Simulation summary

Within DFT-r2SCAN, CuGaPb2 (space group I4/mcm) is found to have a volume of 23.1 Å³ per atom.
FeRh2Zn (space group Fm-3m) was studied in DFT-r2SCAN, where its volume equals 13.2 Å³ per atom.
When WC (P-6m2) is measured, the volume is 10.38 Å³/atom (diffraction). Within DFT-r2SCAN, WC (space group P6_3/mmc) (nonmagnetic calculation) is found to have a volume of 10.2 Å³ per atom.
MgIrSn (space group Fddd) was studied in DFT-r2SCAN, where its volume equals 19.4 Å³ per atom.
Within DFT-HSE06, HfTiSe3S (space group Pm) is found to have a volume of 25.8 Å³ per atom.
Within DFT-r2SCAN, Ba3Pt7Ag8 (space group P-62m) is found to have a volume of 20.7 Å³ per atom.
Co2Ni2Zn (space group I4/mmm) was studied in DFT-r2SCAN, where its volume equals 11.1 Å³ per atom.
CsTi2W8Si20N40 (space group Pm) was studied in DFT-r2SCAN, where its volume equals 13.4 Å³ per atom.
Ba4Mn4(P2NO6)(P2O7)3 (space group P1) was studied in r²SCAN+U, where its volume equals 13.3 Å³ per atom.
SrZrN2 (space group P6_3/mmc) was studied in DFT-r2SCAN, where its volume equals 14.5 Å³ per atom.
Bi4GeTe7 (space group P-3m1) was studied in r²SCAN+rVV10, where its volume equals 33.5 Å³ per atom.
Ti2ZnSb3 (space group Fmm2) was studied in DFT-r2SCAN, where its volume equals 21.0 Å³ per atom.